DFT results

crystal, symmetry, system, observed, method, remark, result
cubic Dy6Ni16Si7 (dysprosium nickel silicide), Fm-3m, -, -, DFT (r2SCAN), -, density 8.84 g/cm3; formation energy with respect to competing phases 25 meV atom⁻¹; total density of states (TDOS) at EF 0.69 per eV per atom
"WSe2, doped with 10^17.1 cm⁻³ Nb, grown at 1100 °C with anion share 0.3 and 10^−3.5 bar of hydrogen, annealed at 425 °C", -, -, -, VASP (PBEsol with hybrid band edges), -, log10 of the hole concentration in cm⁻³ 16.77; thermal ionisation energy of the acceptor 0.139 eV; solid solubility as log10(atoms/cm³) 20.86; dopant supersaturation -1.66 eV
"WZ-BN layer (thickness d = 9 µm, doping N = 2 × 10¹⁵ cm⁻³)", -, -, -, Quantum ESPRESSO (PBE), -, breakdown voltage 3920 V; peak breakdown field 4.60 MV/cm; electric field for an electron ionisation coefficient of 10⁴ cm⁻¹ 8.73 MV/cm; e⁻ drift velocity at breakdown 1.51 10⁷ cm/s
monoclinic Rb2Te2S, Cc, -, -, DFT (r2SCAN), -, volume 38.0 Å^3/atom
"AlN: AlN with 1 C, 1 Si and 2 H added, and 1 Al and 1 N removed, structure 3f6ef3", -, -, -, our DFT code (PBEsol), -, net change in energy since the start -0.81 eV
Ga-doped Si (10^19.55 cm⁻³) grown at 1200 °C, -, -, -, "HSE (25% exact exchange in Si, 33% in Ge)", -, thermal ionisation energy of the acceptor 0.0513 eV
tetragonal trisodium phosphate (Na3PO4), I-42m, -, "Na3PO4 (P-421c): formation enthalpy = -1917.4 kJ/mol, or -2.4841 eV/atom (298 K)", DFT (r2SCAN), -, formation energy from the elements -2.32 eV per atom
cubic Sc3TiAs4 (scandium titanium arsenide), Pm-3m, compare: mixture, -, BEEF-vdW against the same mixture, -, ΔE vs. competing-phase mixture (BEEF-vdW) 48 meV atom⁻¹
trigonal Pb3ZnGe4SiO14, P3, -, -, DFT (r2SCAN), -, magnetic moment per atom 0.00 μ_B/atom
rhombohedral lithium zirconium chloride (Li2ZrCl6), R-3, -, -, hybrid DFT (HSE06), -, calculated minimum direct band gap 4.93 eV
Na2PdH6, Fm-3m, -, -, hybrid DFT (HSE06), -, calculated minimum direct band gap 4.67 eV
rosiaite-type lead metaantimonate, -, -, -, hybrid DFT (HSE06), -, calculated minimum direct band gap 3.75 eV
tetragonal Mo5Ge3 (molybdenum germanide), I4/mcm, -, -, DFT (r2SCAN), -, volume 15.0 Å^3/atom
cubic ThNiSb (thorium nickel antimonide), F-43m, -, -, DFT (r2SCAN), -, density 9.79 g/cm3; formation energy with respect to competing phases 119 meV atom⁻¹; cohesion energy 5.16 eV per atom; total density of states (TDOS) at EF 0.73 per eV per atom
monoclinic K3Cu4Se4 (potassium copper selenide), P2/m, -, -, DFT (PBE), -, magnetic moment per atom 0.00 μ_B/atom
ferrielectric CIPS, -, -, -, DFT (r2SCAN), -, formation energy from the elements -0.45 eV per atom
monoclinic CsSi2(NH)(NH2)N2, P21, (0 0 1) slab, -, r2SCAN+rVV10, -, specific surface energy 0.26 J m-2
CaYSi2, Pmmn, -, -, DFT (r2SCAN), -, formation energy from the elements -0.75 eV per atom
Ag2BeCl4, Fd-3m, -, -, a fit to the RPA's screening (on r2SCAN's bands), -, screening parameter μ 1.34 Å⁻¹
tetragonal FePdSb (iron palladium antimonide), P4/nmm, -, -, DFT (r2SCAN), -, maximum local magnetic moment 3.04 Bohr magnetons; μ_0M_s 0.66 T; magnitude of the spin polarisation P at the Fermi energy 44 %; min(E_non-FM) − EFM 5 meV per magnetic atom
hexagonal BaGaSi (barium gallium silicide), P-6m2, (10-11) slab, -, r2SCAN+rVV10, -, specific surface energy 0.74 J m-2
orthorhombic intermetallic LaCuGa, Pnma, -, -, DFT (PBEsol), -, volume 20.0 Å^3/atom
tetragonal CaRh2Ge2 (calcium rhodium germanide), I4/mmm, "(0 0 1) slab, a different cut", -, DFT (r2SCAN), -, specific surface energy 1.06 J m-2
tetragonal NbSBr, I-4m2, -, -, DFT (r2SCAN), -, maximum local magnetic moment 0.28 Bohr magnetons; μ_0M_s 0.00 T; min(E_non-FM) − EFM -2.8 meV per magnetic atom
orthorhombic TiFeSi (titanium iron silicide), Ima2, -, "density = 5.51 g/cm³ (ordered Fe2P-type superstructure, orthorhombic, X-ray density)", BEEF-vdW, -, density 5.62 g/cm3; total density of states (TDOS) at EF 0.40 per eV per atom
trigonal RbKPtGe (rubidium potassium platinum germanide), P3m1, -, -, r2SCAN+rVV10, -, volume 33.6 Å^3/atom
"NV⁻ in diamond (ε = (−1, −1, 0)%, [¹³C] = 0.7%)", -, -, -, "Our DFT code (PBE, 216 sites) and PyCCE", -, number of nuclear memories per center 0.244; inhomogeneous dephasing time T2* 2.68 µs
rhombohedral HgMo6S8 (mercury molybdenum sulfide), R-3, (11-23) slab, -, DFT (r2SCAN), perhaps lowered by a distortion, specific surface energy 0.55 J m-2
tetragonal CsNaS (cesium sodium sulfide), P4/nmm, -, -, hybrid DFT (HSE06), -, calculated minimum direct band gap 3.74 eV
cubic MoSBr, F-43m, (1 0 0) slab, -, "learned potential, on a structure that it relaxed and DFT didn't", -, adsorption energy E_ads of CO (structure optimized and energy computed with a machine-learning interatomic potential) -1.08 eV
monoclinic LiSiBO4, Pc, -, LiSiBO4 (I-4): volume = 9.29 Å³/atom (diffraction), DFT (r2SCAN), -, volume 9.4 Å^3/atom
rhombohedral NaHf3P4 (sodium hafnium phosphide), R-3m, (0001) slab, -, DFT (r2SCAN), -, work function φ 1.70 eV